Computed values

crystal & symmetry & system & method & volume [Å³ per atom] & experimental value \\
\hline
GaGeBi$_2$ & P3m1, trigonal & - & r2SCAN+rVV10 & 30 & - \\
ZnSnO & P1, triclinic & - & r2SCAN+rVV10 & 20 & - \\
Bi$_2$O$_3$ & P2$_1$/c, monoclinic & - & r2SCAN meta-GGA & 19 & volume = 16.47 Å³/atom (diffraction) \\
TiGa3Si2 & Pmmn & - & r2SCAN meta-GGA & 16 & - \\
KFe$_2$S$_3$ & Cmcm, orthorhombic & - & r2SCAN+rVV10 & 22 & volume = 22.51 Å³/atom (diffraction) \\
Tl$_2$Cd$_3$Te$_4$ & C2/c, monoclinic & - & r2SCAN+rVV10 & 34 & - \\
Ti$_2$WO$_6$ & Pmn2$_1$, orthorhombic & - & r2SCAN+U & 11 & - \\
Be4Ge5As6Po & F-43m & - & r2SCAN meta-GGA & 21 & - \\
Rh$_4$Zn$_3$Sn & R$\bar{3}$m, rhombohedral & - & r2SCAN meta-GGA & 14 & - \\
LiAlH4 & P21/c & - & r2SCAN meta-GGA & 8 & - \\
Si3As2S3 & Fm-3m & - & r2SCAN+rVV10 & 31 & - \\
NaMoRe$_2$O$_6$ & P$\bar{1}$, triclinic & treated as non-magnetic & r2SCAN meta-GGA & 11 & - \\
YMo$_6$Se$_8$ & R$\bar{3}$, rhombohedral & - & r2SCAN meta-GGA & 21 & - \\
CuFe₂S₂Se₂Tl & P2 & - & r2SCAN meta-GGA & 25 & - \\
AgInO(AsO$_4$) & P$\bar{1}$, triclinic & - & r2SCAN+rVV10 & 14 & - \\
Mg$_2$C & Fm$\bar{3}$m, cubic & - & r2SCAN meta-GGA & 13 & - \\
GaC3N5 & P1 & - & r2SCAN+rVV10 & 14 & - \\
Li$_3$MgNi$_3$RuO$_8$ & Cmm2, orthorhombic & - & r2SCAN+U & 9 & - \\
LiGaGeSiN$_4$ & I$\bar{4}$, tetragonal & - & r2SCANh & 10 & - \\
PdB3 & P4/mmm & - & r2SCAN meta-GGA & 10 & - \\
Ni$_3$In$_2$Bi$_5$ & P$\bar{3}$m1, trigonal & - & r2SCAN+rVV10 & 24 & - \\
NdFeTe$_3$ & Pnma, orthorhombic & - & HSE06+D3 & 26 & - \\
Fe2SBr2 & Cmcm & - & r2SCAN+rVV10 & 25 & - \\
CaFe$_{10}$O$_{16}$ & C222$_1$, orthorhombic & - & r2SCAN+U & 11 & - \\